Calculated properties

## InWO4 (space group Cmmm)
HSE06, on the structure from r2SCAN+U, of the electrons alone, at long wavelengths results
Δn: 0.285
RI: 2.184

## monoclinic WMgO4 (space group C2)
r2SCANh, of the electrons alone, at long wavelengths results
Δn: 0.235
RI: 1.904
lab value: WMgO4 (P2/c): refractive index 2.167 (at 1064 nm, greatest principal value, prisms)